At the r2SCAN level, SrSn3Ti4O12 (Amm2) (-1.5% uniaxial strain along [010]) shows an atomic volume of 13.4 Å3/atom.

According to GFN1-xTB (tight binding), B2PN (I-42d) has an atomic volume of 8.7 Å3/atom.

At the PET-OMat-S (machine-learned potential) level, BaCo2Si (P63/mmc) shows an atomic volume of 20.5 Å3/atom.

At the PBEsol level, Mn2Ni3 (R-3m, rhombohedral) (-3.6% biaxial strain in the (10-10) plane) shows an atomic volume of 9.9 Å3/atom.

According to PBEsol, Mn4Co5 (I4/mmm, tetragonal) has an atomic volume of 10.9 Å3/atom.

At the MACE-MPA-0 (machine-learned potential) level, V3Fe2 (C2/m, monoclinic) shows an atomic volume of 12.1 Å3/atom.

According to HSE06, CsRbAg6Te4 (C2/m, monoclinic) (-0.8% uniaxial strain along [001]) has an atomic volume of 39.8 Å3/atom.

According to r2SCAN, Co2ZrSi2 (I4/mmm, tetragonal) (+1.5% biaxial strain in the (100) plane) has an atomic volume of 13.5 Å3/atom.

At the PBEsol level, Na2MgSiS4 (I-42m) shows an atomic volume of 19.7 Å3/atom.

At the MACE-MPA-0 (machine-learned potential) level, HfZrO2Se2 (Pmm2, orthorhombic) (at 6 GPa) shows an atomic volume of 19.1 Å3/atom.

According to GFN1-xTB (tight binding), CuPt-ordered Ga2PAs (at 2 GPa) has an atomic volume of 22.5 Å3/atom.

At the PET-OMat-S (machine-learned potential) level, AgAu7CuSn2 (Cm, monoclinic) (-0.75% uniaxial strain along [100]) shows an atomic volume of 19.2 Å3/atom.

At the PBEsol level, rubidium lithium molybdate (P31c, trigonal) shows an atomic volume of 17.9 Å3/atom.

At the rVV10 level, C8H18N2S4 (C2/m, monoclinic) shows an atomic volume of 10.8 Å3/atom.

According to vdW-DF3-opt1, Ca2Au2STeF2 (P4mm, tetragonal) has an atomic volume of 18.4 Å3/atom.

According to r2SCAN, Zr2Mo3Ni (R-3m, rhombohedral) has an atomic volume of 17.1 Å3/atom.

At the PET-OMAD-S (machine-learned potential) level, As4Te3 (R-3m, rhombohedral) (-0.8% biaxial strain in the (0001) plane) shows an atomic volume of 24.7 Å3/atom.

According to r2SCAN, manganese tetraboride (Immm, orthorhombic) (-1.2% biaxial strain in the (100) plane) has an atomic volume of 7.1 Å3/atom. When unstrained MnB4 (C2/m) is measured, the volume is 7.33 Å³/atom (diffraction).

At the PBEsol level, Zr2PdCu (P4/mmm, tetragonal) (-1% uniaxial strain along [110]) shows an atomic volume of 17.4 Å3/atom.

According to r2SCAN+D3(BJ), Zr2Si (P63/mmc) has an atomic volume of 18.6 Å3/atom. Measurements on Zr2Si (I4/mcm) find a volume of 19.29 Å³/atom (diffraction).

At the PBEsol level, VCo2Si3 (R3m) (+1.5% uniaxial strain along [0001]) shows an atomic volume of 12.9 Å3/atom.

According to r2SCAN, V2Re7 (P-3m1, trigonal) has an atomic volume of 14.4 Å3/atom.

At the PBEsol level, barium squarate (I41/amd, tetragonal) shows an atomic volume of 16.9 Å3/atom. In experiments on BaC4O4 (I4/mcm), the volume is 13.94 Å³/atom (diffraction).

At the HSE06 level, SrLi2Cu (Cmcm, orthorhombic) shows an atomic volume of 25.1 Å3/atom.

According to PET-MAD-S 1.6 (machine-learned potential), Sr4GaSi3 (Pmm2, orthorhombic) has an atomic volume of 28.5 Å3/atom.

According to PBEsol, MoFeCoGe (F-43m) has an atomic volume of 12.3 Å3/atom.

At the rVV10 level, silicon diselenide (P-3m1, trigonal) (+1.5% biaxial strain in the (0001) plane) shows an atomic volume of 22.8 Å3/atom. Experimentally, unstrained SiSe2 (Ibam) has a volume of 28.28 Å³/atom (diffraction).

At the r2SCAN+D3(BJ) level, VSb3Te8 (R-3m, rhombohedral) shows an atomic volume of 31.3 Å3/atom.

At the PBEsol level, WRu8 (I4/mmm, tetragonal) shows an atomic volume of 13.6 Å3/atom.

At the r2SCAN level, Y4AuZn (P4/mmm, tetragonal) (+1.2% biaxial strain in the (001) plane) shows an atomic volume of 27.2 Å3/atom.

According to PET-OMat-S+D3(BJ) (machine-learned potential), Cu6SnMoS8 (F-43m, cubic) has an atomic volume of 19.0 Å3/atom.

At the HSE06 level, Cd5MgSe4Te2 (P3m1, trigonal) (+1.6% uniaxial strain along [11-20]) shows an atomic volume of 30.7 Å3/atom.